Simulation summary

Q: What does HSE06 give for SrPbHf₂O₆ (Amm2)?
A: The lattice constant a is 4.138 Å, the lattice constant b is 8.216 Å and the lattice constant c is 8.241 Å.

Q: What does PBEsol give for CuGa3As2Se2 (P-4m2)?
A: The lattice constant a is 3.975 Å and the lattice constant c is 11.19 Å.

Task: estimate the r2SCAN result for Mn substituting for In in CsCl-type RhIn (Pm-3m) (1 in 16).
Answer: lattice constant a 3.195 Å, mean distance from the doped site to its 8 nearest neighbours 2.762 Å and change in volume per atom -0.854 %

Q: What does r2SCAN give for D022 NbPd₃ (I4/mmm)?
A: The lattice constant a is 11.70 Å and the lattice constant c is 8.026 Å.
In the lab, NbPd3 (I4/mmm) shows a = 3.895, c = 7.913 Å (diffraction).

Task: estimate the r2SCAN result for LiYbPb (P6̄m2).
Answer: lattice constant a 4.868 Å, lattice constant c 10.82 Å, density 8.687 g/cm³, mean distance to the nearest neighbour 2.960 Å and shortest distance between two atoms 2.811 Å
As measured, it has a = 4.918, c = 10.921 Å (293 K, diffraction).

Task: estimate the r2SCAN+D3(BJ) result for Sb substituting for Te (site 1 of 4) in Zr₂TaNbTe₈ (P3̄m1) (substitution level 1/24).
Answer: lattice constant a 3.833 Å, lattice constant c 26.89 Å, mean distance from the doped site to its 3 nearest neighbours 2.804 Å and change in volume per atom -0.699 %

Task: estimate the r2SCAN result for Sc₄CoPd₂Zn (R3̄m).
Answer: lattice constant a 4.603 Å and lattice constant c 22.66 Å

Task: estimate the r2SCAN result for GaAl₃PAs₃ (P3m1).
Answer: lattice constant a 3.969 Å and lattice constant c 13.05 Å

Q: What does r2SCAN give for Se substituting for Zn (site 1 of 8) in zinc sulphide (ZnS) (P3m1) (substitution level 1/24)?
A: The lattice constant a is 3.832 Å, the lattice constant c is 25.12 Å and the change in volume per atom is 1.523 %.

Task: estimate the PBEsol result for IrNi₅Cu₂ (Immm).
Answer: lattice constant a 4.997 Å, lattice constant b 5.016 Å, lattice constant c 7.088 Å, density 11.46 g/cm³, mean distance to the nearest neighbour 2.498 Å and mean distance from Cu to its 12 nearest neighbours 2.504 Å

Q: What does r2SCAN give for Co substituting for Ni in ZrNiInSe3 (Cmcm) (1 in 6) (remark: doubtful: the cells may differ in a second way, such as a distortion that only some of them made, so their differences needn't come from the stated change)?
A: The lattice constant a is 3.768 Å, the lattice constant b is 14.47 Å, the lattice constant c is 10.12 Å and the change in volume per atom is 3.157 %.

Q: What does r2SCAN give for Hf substituting for Ti in La₃TiSb₅ (P6₃/mcm) (substitution level 1/4)?
A: The lattice constant a is 9.621 Å, the lattice constant c is 6.352 Å, the mean distance from the doped site to its 8 nearest neighbours is 2.994 Å and the change in volume per atom is 0.643 %.

Q: What does r2SCAN give for Ra substituting for Cs in Cs₂ThBrI₅ (I4mm) (substitution level 1/8)?
A: The lattice constant a is 8.641 Å, the lattice constant c is 11.69 Å, the mean distance from the doped site to its 12 nearest neighbours is 4.128 Å and the change in volume per atom is -0.429 %.

Task: estimate the r2SCAN result for Ga substituting for Sn in CaPtSn (P31m) (substitution level 1/9).
Answer: lattice constant a 7.341 Å, lattice constant c 4.211 Å, mean distance from the doped site to its 4 nearest neighbours 2.741 Å and change in volume per atom -1.093 %

Q: What does r2SCAN give for Co₂Ni (I4₁/amd)?
A: The lattice constant a is 3.523 Å, the lattice constant c is 20.61 Å, the density is 9.173 g/cm³, the mean distance to the nearest neighbour is 2.444 Å and the shortest distance between two atoms is 2.439 Å.

Q: What does r2SCAN give for Au4In3Sb (Pmm2)?
A: The lattice constant a is 3.910 Å, the lattice constant b is 4.128 Å and the lattice constant c is 10.68 Å.

Q: What does r2SCAN give for CuPb₂ (Fm3̄m)?
A: The lattice constant a is 6.703 Å, the density is 10.54 g/cm³, the mean distance to the nearest neighbour is 2.902 Å and the mean distance from Pb to its 4 nearest neighbours is 2.902 Å.

Q: What does PBEsol give for Ni substituting for Al in MnAl (Pm-3m) (1 in 16)?
A: The lattice constant a is 2.909 Å, the mean distance from the doped site to its 8 nearest neighbours is 2.499 Å and the change in volume per atom is -0.425 %.

Q: What does PBEsol give for TlIn₄I₅ (C2/m)?
A: The lattice constant a is 8.350 Å, the lattice constant b is 4.821 Å and the lattice constant c is 19.89 Å.

Task: estimate the HSE06 result for Zr substituting for Al in chalcopyrite silver aluminium telluride (substitution level 1/10).
Answer: lattice constant a 6.384 Å, lattice constant c 12.26 Å, mean distance from the doped site to its 4 nearest neighbours 2.805 Å and change in volume per atom 1.292 %

Task: estimate the r2SCAN result for MoCo2Si3 (R3m).
Answer: lattice constant a 3.810 Å, lattice constant c 19.00 Å, density 6.215 g/cm³, mean distance to the nearest neighbour 2.322 Å and mean distance from Co to its 8 nearest neighbours 2.348 Å

Q: What does r2SCAN give for Bi substituting for S in Ga₂S₂Te (I4₁md) (substitution level 1/16)?
A: The lattice constant a is 7.162 Å, the lattice constant c is 10.41 Å, the mean distance from the doped site to its 3 nearest neighbours is 2.761 Å and the change in volume per atom is 2.364 %.

Q: What does r2SCAN give for Cd substituting for Al (site 1 of 3) in MnAl6 (Cmcm) (1 in 36)?
A: The lattice constant a is 7.501 Å, the lattice constant b is 6.395 Å, the lattice constant c is 8.820 Å, the mean distance from the doped site to its 11 nearest neighbours is 2.801 Å and the change in volume per atom is 1.103 %.

Q: What does r2SCAN give for MgLa₂ (I4/mmm)?
A: The lattice constant a is 4.022 Å and the lattice constant c is 12.36 Å.

Q: What does r2SCAN give for Ti₅In₂Sn (I4/mmm)?
A: The lattice constant a is 4.161 Å, the lattice constant c is 17.05 Å, the density is 6.613 g/cm³, the mean distance to the nearest neighbour is 2.931 Å and the shortest distance between two atoms is 2.927 Å.

Task: estimate the r2SCAN result for Ca2HgO3 (Immm).
Answer: lattice constant a 3.435 Å, lattice constant b 4.778 Å, lattice constant c 10.19 Å, density 6.529 g/cm³, mean distance to the nearest neighbour 2.368 Å and mean distance from Hg to its 6 nearest neighbours 2.456 Å

Task: estimate the r2SCAN result for Li substituting for Ag in AgCu₇ (Cmmm) (substitution level 1/4).
Answer: lattice constant a 5.170 Å, lattice constant b 10.34 Å, lattice constant c 3.604 Å, mean distance from the doped site to its 12 nearest neighbours 2.567 Å and change in volume per atom -1.317 %

Task: estimate the PBEsol result for Mg₂RuH₆ (Fm3̄m).
Answer: lattice constant a 6.578 Å

Q: What does r2SCAN give for Hf₄InTe₈ (R3̄m)?
A: The lattice constant a is 8.020 Å and the lattice constant c is 24.33 Å.

Task: estimate the r2SCAN result for Mg₃ZnAl (C2/m).
Answer: lattice constant a 10.43 Å, lattice constant b 4.534 Å, lattice constant c 8.442 Å, density 2.757 g/cm³, mean distance to the nearest neighbour 2.743 Å and β of the conventional cell 93.84 °

Task: estimate the r2SCAN result for S substituting for Cl (site 1 of 2) in Rb2VF2Cl4 (C2/m) (1 in 16).
Answer: lattice constant a 9.188 Å, lattice constant b 10.01 Å, lattice constant c 6.734 Å, mean distance from the doped site to its nearest neighbour 2.056 Å and change in volume per atom 0.107 %

Task: estimate the r2SCAN result for Ni substituting for Ir in Nb₂Ir₂GaBi (Fdd2) (substitution level 1/8).
Answer: lattice constant a 8.700 Å, lattice constant b 8.701 Å, lattice constant c 12.25 Å, mean distance from the doped site to its 8 nearest neighbours 2.615 Å and change in volume per atom -1.189 %